At the r²SCAN level, low-cristobalite aluminum phosphate shows a maximum phonon frequency at Γ (simulation cell) of 1227 cm⁻¹.
At the PET-OMAD-S (machine-learned potential) level, PbSi₆C₇ (R3m) shows a C44 of 107.0 GPa, a Poisson's ratio from the Hill-averaged bulk and shear moduli of 0.209, a longitudinal sound velocity v_l (polycrystalline) of 8.829 km s⁻¹, a S-wave velocity of the polycrystalline material of 5.352 km s⁻¹ and an elastic Debye temperature θ_D of 784.0 K.
At the rVV10 level, ordered Si₀.₂₅Ge₀.₇₅SSe (Imm2) shows a Voigt–Reuss–Hill shear modulus of 7.84 GPa, an E_VRH of 20.88 GPa, a maximum phonon frequency at Γ (simulation cell) of 498.9 cm⁻¹, a mixing energy relative to SiSSe and GeSSe in the Cmmm structure of 1.756 meV/atom and a Poisson's ratio from the Hill-averaged bulk and shear moduli of 0.332.
According to DFT-LDA, strontium hafnate (Imma) has a calculated smallest direct gap of 3.956 eV. In experiments on SrHfO3 (Pnma), the band gap is 6.1 eV (film, spectroscopic ellipsometry).
According to r²SCAN, Cs2LiIrCl6 (P-3m1) has a calculated smallest direct gap of 2.435 eV.
According to PBEsol+U, KSmSe2 (R-3m) (at 1 GPa) has an electronic density of states near the Fermi level (within about 0.2 eV) of 1.172 states/eV per atom, an average band velocity magnitude at E_F of 1.393 10⁵ m/s, a spin polarization P close to the Fermi level of 68.64 % and a highest spin moment of any atom of 5.320 μB.
According to GGA-PBEsol, PbS2 (Pnnm) (remark: doubtful) has a mean clamped-ion dielectric constant of 11.56 and a mean long-wavelength refractive index of 3.399.
At the GGA-PBEsol level, SnCoFeMn (Pmmm) (same cell size and shape as MnCoRuSn) shows a magnetization M of 1.32 μ_B/atom. Measurements on unstrained SnCoFeMn (alloy, F-43m) find a saturation moment per atom of 1.01 μB (SQUID magnetometry).
According to rVV10, MoHfS₃Te (P3m1) has a C33 of 55.79 GPa, a C44 of 7.47 GPa and a Poisson's ratio from the Hill-averaged bulk and shear moduli of 0.363.
At the revTPSS level, Pb₃S₂Se (P4/mmm) (remark: doubtful: it includes the strain energy of another functional's geometry) shows an enthalpy of formation of -0.56 eV atom⁻¹.
According to PBE0-1/3, CdYCsBr₆ (P312) has a lowest ω_opt(Γ) (< 0 if imaginary) of 30.72 cm⁻¹.
According to r²SCAN, BaKSb (P4/nmm) has an enthalpy of formation of -0.89 eV atom⁻¹.
At the r²SCAN level, AlIn₅P₄Sb₂ (P3m1) (-0.75% axial strain in the [11̄00] direction) shows an average lateral strain of 0.241 %.
According to PET-MAD-S 1.6 (machine-learned potential), Au₂Y₃Ge (P4/mmm) has a compression modulus of 76 GPa.
According to GGA-PBEsol, tungsten digermanide (I4/mmm) (ε = +1% along [110], all other strain components zero) (remark: without LO-TO splitting) has a highest phonon wavenumber at q = 0 (without LO–TO splitting) of 268 cm⁻¹.
At the BLYP level, FeLaSr₂O₆ (Fm3̄m) (remark: not the ground state; without LO-TO splitting) shows a highest phonon wavenumber at q = 0 (without LO–TO splitting) of 714 cm⁻¹.
According to BEEF-vdW, perovskite gadolinium scandate (ε = -3% along [001], all other strain components zero) has a magnetization M of 1.40 μ_B/atom.
According to GGA-PBEsol, AgK₂OBr (P4/mmm) has a compression modulus of 32 GPa.
According to r²SCAN, ZrPdGe (P-6m2) has a mass density of 8.708 g/cm³, an average nearest-neighbor distance of 2.669 Å, a unit-cell edge length a of 4.365 Å, a unit-cell edge length c of 3.123 Å and an average distance from the Zr site to its 14 nearest neighbors of 2.987 Å.
According to HSE, Ti₂ZrLuP₂ (I4mm) (-0.75% equibiaxial strain in (001)) has a calculated energy band gap of 0.00 eV.
At the PET-MAD-S 1.6 (machine-learned potential) level, RuNbTi (I4mm) shows an enthalpy of formation of -0.45 eV atom⁻¹.
At the r2SCAN-L level, ω-iron (P6/mmm) shows a magnetization M of 2.65 μ_B/atom. In experiments on Fe (phase not stated), the saturation moment per atom is 2.22 μB (bulk crystalline).
At the PET-MAD-S 1.6+D3(BJ) (machine-learned potential) level, ZrTeSe₂S₂ (P1̄) shows a compression modulus of 30 GPa.
According to HSE, wurtzite InSb (P63mc) (+3% shear strain between [0001] and [1-100]) (remark: doubtful: the gap is so narrow that the bands may be crossed or inverted) has a calculated smallest direct gap of 0.146 eV. Experimentally, unstrained InSb (zinc blende, F-43m) has a band gap of 0.24 eV.